DFT results

| crystal | symmetry | system | measured | method | remark | result |
|---|---|---|---|---|---|---|
| Cs1 O2 Y1 | P6₃/mmc | - | - | SevenNet-l3i5 (machine-learned potential) | - | average volume per atom 19 Å³ per atom |
| Nb3 W1 | P4/mmm | (100) plane strained biaxially by +0.8% | - | revPBE | - | average volume per atom 18 Å³ per atom |
| Ca2HfZrO6 | P4/mmm | - | - | DFT-r2SCAN | - | lowest q = 0 optical phonon frequency ν_opt (minus sign if imaginary) -166.2 cm⁻¹ |
| Ca1 N2 Zn2 | P-3m1 | - | - | DFT-PBE | - | average volume per atom 13 Å³ per atom |
| Mo3 S8 W1 | Pmm2 | - | - | DFT (LDA) | - | directionally averaged hole effective mass (harmonic mean) 0.754 m₀ |
| CTiO4 | F-43m | - | - | DFT-PBEsol | - | calculated band-gap energy 3.5 eV |
| F6 Ge1 K1 Na1 | F-43m | - | - | SCAN | without LO-TO splitting | highest-frequency Γ mode without LO–TO splitting 636 cm⁻¹ |
| trigonal tellurium | - | - | bulk modulus 22 GPa (trigonal) | PBE+D3(BJ) | - | bulk modulus B 38 GPa |
| Ge1 S4 Sn1 | - | two-dimensional structure | - | SCAN | - | E_vac − E_VBM 6.8 eV |
| Be2TaScGa2 | P-3m1 | at 4 GPa | - | DFT-PBEsol | - | average volume per atom 14 Å³ per atom |
| Nb2 W5 | C2/m | +2% [100] uniaxial strain | - | DFT-PBEsol | - | average volume per atom 16 Å³ per atom |
| Ge1 Ir1 Ru1 Si1 | P4mm | (001) plane strained biaxially by -0.5% | - | DFT-r2SCAN | - | average volume per atom 13 Å³ per atom |
| Ge5 P6 Si1 | - | two-dimensional structure | - | DFT-PBEsol | - | calculated lowest direct band-gap energy E_dir 1.781 eV |
| lead zirconate titanate 50/50 | I4mm | +1.5% biaxial strain parallel to (001), zero out-of-plane strain | - | PBEsol0 | - | calculated lowest direct band-gap energy E_dir 4.293 eV |
| orthorhombic tridymite (silicon(IV) oxide) | C222₁ | - | volume 15.08 Å³/atom (diffraction) | DFT-PBE | - | average volume per atom 15 Å³ per atom |
| Fe1 K1 Se2 | C2/c | (001) plane strained biaxially by +0.75% | - | DFT (LDA) | - | calculated band-gap energy 0.3 eV |
| In1 O3 Sc1 | Cm | - | - | DFT-PBEsol | - | Sc-site bond distance averaged over the first neighbor shell 2.110 Å |
| CoSbO4 | I-4m2 | +0.8% biaxial strain in the (100) plane | - | DFT (LDA) | - | DOS near E_F (about ±0.2 eV) 0.425 states/eV per atom; electron spin polarization in an energy window around E_F -54.95 % |
| C2 Ca1 O6 Pb1 | R-3 | - | - | AM05 | doubtful: it includes the strain energy of another functional's geometry | enthalpy of formation -1.8 eV per atom |
| hexagonal cadmium(II) telluride | - | - | CdTe (F-43m): volume 34.01 Å³/atom (diffraction) | DFT (LDA) | - | average volume per atom 33 Å³ per atom |
| C1 Ge2 Si3 | Cm | - | - | DFT-r2SCAN | - | enthalpy of formation 0.2 eV per atom |
| Al1 N2 Sc1 | P-3m1 | - | - | DFT-PBEsol | - | lattice constant a 3.018 Å; c 14.79 Å; crystal density 4.267 g/cc; average nearest-neighbor distance 2.124 Å; shortest Sc nearest-neighbour distance 2.184 Å; maximum first-shell bond length around scandium 2.185 Å |
| chalcopyrite copper indium selenide | - | (001) plane strained biaxially by +0.75% | unstrained CuInSe2 (I-42d): highest zone-centre phonon 212 cm⁻¹ (unpolarised far-infrared reflectivity) | DFT-PBEsol | without LO-TO splitting | highest-frequency Γ mode without LO–TO splitting 208 cm⁻¹ |
| As1 Ga1 In1 P1 | Pmm2 | (001) plane strained biaxially by +0.75% | - | DFT-PBE | - | strain-induced change in total energy 0.704 meV atom⁻¹; mean biaxial stress (tension positive) 0.674 GPa |